According to HSE06+D3, C4H6Cl10Ge4 (P-1) (+1% uniaxial strain along [010]) has an atomic volume of 21 Å³ per atom.

According to rev-vdW-DF2, ScAsSeTe2 (R-3m) has an atomic volume of 27 Å³ per atom.

According to PET-OMat-S (machine-learned potential), SnGe3Si10 (R3m) (biaxial ε∥ = +2%, (0001) plane) has an atomic volume of 23 Å³ per atom.

At the HSE06 hybrid DFT level, ordered Cu4Sn0.5Ge0.5 (P422) shows an atomic volume of 15 Å³ per atom.

According to r2SCAN meta-GGA, Si8Ge3C3Sn2 (Pm) (1.5 GPa) has an atomic volume of 18 Å³ per atom.

According to LDA+U, TlUF6 (R-3) has an atomic volume of 15 Å³ per atom.

According to DFT (PBEsol), BaSrNiVO6 (F-43m) has an atomic volume of 11 Å³ per atom.

According to r²SCAN+D3(BJ), C28H22O2S4 (P21/c) (at 2 GPa) has an atomic volume of 9 Å³ per atom. Experimentally, C28H22O2S4 (P21/c) at ambient pressure has a volume of 10.96 Å³/atom (173 K, diffraction).